Compound; Space group; observed; Theory; Volume [Å³ per atom]
Se; P3121, no. 152; volume = 27.26 Å³/atom (diffraction); PBE+D3(BJ); 24.4